Computed values

Compound, Symmetry, System, experiment, Functional, Remark, Result
rhombohedral MgCdSSe, #160, (0001)-plane biaxial strain: +0.75%, -, PBEsol, doubtful, average ε∞ 5.655; polarization-averaged long-wavelength refractive index 2.378
Ca2MgNBi, P4/mmm, on the lattice of Ca2MgNSb, -, PBEsol, without LO-TO splitting, ω_max(Γ) 448 cm⁻¹
tetragonal ZnPdLa2As2O2, #115, "biaxially strained by +2.4% in the (110) plane, cell otherwise fixed", -, MACE-MPA-0 (machine-learned potential), without LO-TO splitting, ω_max(Γ) 390 cm⁻¹
hexagonal HgBaO2, #194, -, HgBaO2 (P6322): volume = 20.59 Å³/atom (diffraction), r²SCAN+D3(BJ)-ATM, -, volume 23.6 Å^3/atom
tetragonal GaHg2AuS4, #121, -, -, PBEsol, -, volume 23.0 Å^3/atom
cubic K3SbTe4, #217, -, -, SCAN+rVV10, -, conduction-band effective mass 0.40 m_0
Ba4Mg4Cu3Ag, I4mm, -, -, PBEsol, -, E_f -0.05 eV/atom
cubic indium mononitride, -, at 5 GPa, "InN (zincblende, F-43m) at ambient pressure: band gap = 0.61 eV (direct)", r2SCAN, -, theoretical E_gap 0.00 eV
monoclinic SnC3Si6, #8, -, -, PET-OMAD-S (machine-learned potential), -, B0 125 GPa
MoRu2Ni, P4/mmm, -, -, LDA, -, theoretical E_gap 0.00 eV
rhombohedral In4PSb3, #160, -, -, HSE06, -, volume 32.6 Å^3/atom
monoclinic Al4GaInN4P2, #8, -, -, SevenNet-l3i5 (machine-learned potential), -, "polycrystalline P-wave velocity 6.179 km s⁻¹; speed of sound (shear waves, polycrystal) 3.155 km s⁻¹; θD from elastic constants 432.2 K"
Rb2LiZrOF5, I4mm, -, -, SevenNet-l3i5 (machine-learned potential), -, E_f -3.14 eV/atom
monoclinic magnesium metavanadate (MgV2O6), #12, uniaxial [100] strain of -2.4%, -, r2SCAN, doubtful: a label or description may not fit the structure that was computed, total (electronic + ionic) dielectric constant 11.6
zinc-blende beryllium selenide, #216, -, -, LAK, -, volume 17.6 Å^3/atom
monoclinic Nb3CuO8, #15, -, -, PBEsol, -, hole effective mass (harmonic mean over directions) 2.226 m_0; Hill shear modulus 49.28 GPa; Hill-averaged Young's modulus 132.6 GPa; VRH Poisson's ratio 0.346; polycrystalline P-wave velocity 6.053 km s⁻¹